{"compound": "Ba3Ru2SnO9", "space_group": "Cmmm", "method": "r2SCAN", "remark": "doubtful: it includes the strain energy of another functional's geometry", "formation energy [eV/atom]": -2.14}
{"compound": "Ge5SnN8", "space_group": "I-4", "method": "PBE0@PBE", "calculated smallest direct gap [eV]": 3.486}
{"compound": "In2GaYN4", "space_group": "Pm", "system": "+2% uniaxial strain along [001]", "method": "r2SCAN", "electron effective mass [m_e]": 0.13}
{"compound": "GaN", "space_group": "P-6m2", "method": "PET-MAD-S 1.6 (machine-learned potential)", "energy relative to the wurtzite structure [meV/atom]": 954.5}
{"compound": "TiZrO4", "space_group": "P-4m2", "system": "at 3 GPa", "method": "WC", "calculated band gap [eV]": 2.35, "observed": "TiZrO4 (alloy, Pbcn) at ambient pressure: band gap 3.65 eV (diffuse reflectance at room temperature)"}
{"compound": "Pb2Ge2SeTe3", "space_group": "Pmmm", "method": "MACE-MPA-0 (machine-learned potential)", "bulk modulus [GPa]": 45}
{"compound": "Sr2HfSnSe6", "space_group": "C2/m", "system": "at 1.5 GPa", "method": "PBE", "volume [Å³/atom]": 27.6}
{"compound": "TiNbAl6", "space_group": "C2/m", "method": "PBE", "calculated band gap [eV]": 0.00}
{"compound": "Au2BiScO4", "space_group": "P-3m1", "system": "-1.5% biaxial strain in the (0001) plane", "method": "PBEsol", "calculated band gap [eV]": 1.17}
{"compound": "rock-salt TiN", "space_group": "Fm-3m", "method": "WC", "density of states within about 0.2 eV of the Fermi level [states/eV per atom]": 0.405, "mean Fermi velocity [10⁵ m/s]": 7.300}
{"compound": "BaSrRu2O6", "space_group": "Imm2", "system": "-0.8% biaxial strain in the (001) plane", "method": "PBE", "lattice constant a [Å]": 5.617, "lattice constant b [Å]": 7.933, "lattice constant c [Å]": 5.742, "density [g/cm³]": 6.789, "mean distance to the nearest neighbour [Å]": 2.125, "shortest distance from Sr to its first shell of neighbours [Å]": 2.553}
{"compound": "La3Sc", "space_group": "Imm2", "system": "+1.2% uniaxial strain along [010]", "method": "BLYP", "remark": "doubtful: the average over energy may be far from the value at the Fermi level itself, and can even change the other way", "density of states within about 0.2 eV of the Fermi level [states/eV per atom]": 1.889}
{"compound": "HfIr3", "space_group": "Pm-3m", "method": "r2SCAN+rVV10", "elastic constant C44 [GPa]": 232.3, "Poisson's ratio (Hill average)": 0.263, "longitudinal speed of sound in a polycrystal [km/s]": 5.125, "transverse speed of sound in a polycrystal [km/s]": 2.906, "elastic Debye temperature [K]": 388.7}
{"compound": "NbSiC2", "space_group": "P3m1", "system": "P3m1 order with 25% unlike pairs", "method": "LDA", "calculated band gap [eV]": 0.00}
{"compound": "CsRbTeI6", "space_group": "F-43m", "system": "+1.5% uniaxial strain along [001]", "method": "SCAN", "remark": "doubtful", "hole mass (harmonic mean over directions) [m_e]": 0.778}
{"compound": "YNiAl4", "space_group": "Cmcm", "method": "PBE", "lattice constant a [Å]": 4.062, "lattice constant b [Å]": 15.40, "lattice constant c [Å]": 6.630}
{"compound": "Ag2MnSi2O6", "space_group": "Fdd2", "method": "r2SCAN", "magnetic moment [μB/atom]": 0.45}
{"compound": "CrPbO4", "space_group": "Cmmm", "system": "+1% biaxial strain in the (001) plane, other dimensions held", "method": "LDA", "magnetic moment [μB/atom]": 0.32}
{"compound": "rutile TiO2", "system": "+3% biaxial strain in the (110) plane, other dimensions held", "method": "GFN1-xTB (tight binding)", "energy relative to the unstrained cell [meV/atom]": 18.85, "mean in-plane stress, positive in tension [GPa]": 10.07}
{"compound": "RbKCuBr4", "space_group": "I-4m2", "method": "PBEsol", "largest spin moment on one atom [μB]": 0.417}
{"compound": "Cu2ScAlO4", "space_group": "P2/m", "method": "MACE-MPA-0 (machine-learned potential)", "shear modulus (Hill average) [GPa]": 58.20, "Young's modulus (Hill average) [GPa]": 154.3, "Poisson's ratio (Hill average)": 0.326, "longitudinal speed of sound in a polycrystal [km/s]": 6.947, "transverse speed of sound in a polycrystal [km/s]": 3.532, "elastic Debye temperature [K]": 519.1}
{"compound": "SrPbZr2O6", "space_group": "Pmm2", "method": "rSCAN", "remark": "doubtful: it includes the strain energy of another functional's geometry", "formation energy [eV/atom]": -3.19}
{"compound": "Sr2NbTiO6", "space_group": "P4/mmm", "method": "r2SCAN", "remark": "doubtful: it includes the strain energy of another functional's geometry", "formation energy [eV/atom]": -3.24}
{"compound": "Sr4ZrTi3O12", "space_group": "Pmmm", "system": "at 4 GPa", "method": "PBEsol", "lattice constant a [Å]": 3.948, "lattice constant b [Å]": 5.545, "lattice constant c [Å]": 11.10, "density [g/cm³]": 5.314, "mean distance to the nearest neighbour [Å]": 2.089, "shortest distance from Ti to its first shell of neighbours [Å]": 1.912}
{"compound": "GeSi5", "space_group": "P31m", "method": "PBE", "volume [Å³/atom]": 21.0}
{"compound": "parascandolaite (KMgF3)", "system": "+1.5% uniaxial strain along [110]", "method": "PBEsol", "density [g/cm³]": 3.135, "mean distance to the nearest neighbour [Å]": 2.157, "shortest distance from K to its first shell of neighbours [Å]": 2.807, "longest distance from K to its first shell of neighbours [Å]": 2.860, "mean transverse strain [%]": -0.348, "observed": "unstrained KMgF3 (Pm-3m): density 3.2 g/cm³"}
{"compound": "TiVS2Se2", "space_group": "P3m1", "method": "PBE+D3(BJ)", "magnetic moment [μB/atom]": 0.14}
{"compound": "NbMo3N4", "space_group": "P-6m2", "system": "P-6m2 order with 12% unlike pairs", "method": "MACE-MPA-0 (machine-learned potential)", "bulk modulus [GPa]": 378}
{"compound": "In3GaN4", "space_group": "Cm", "system": "+2.4% biaxial strain in the (001) plane, other dimensions held", "method": "HSE06", "calculated smallest direct gap [eV]": 0.665}
{"compound": "trirutile MgSb2O6", "method": "PBE", "volume [Å³/atom]": 11.6, "observed": "volume 10.97 Å³/atom (diffraction)"}
{"compound": "Y2ScGaN4", "space_group": "Cm", "method": "HSEsol", "calculated smallest direct gap [eV]": 2.286}
{"compound": "Ti2HfMoC4", "space_group": "C2/m", "system": "-1.2% uniaxial strain along [010]", "method": "PBEsol", "calculated band gap [eV]": 0.00}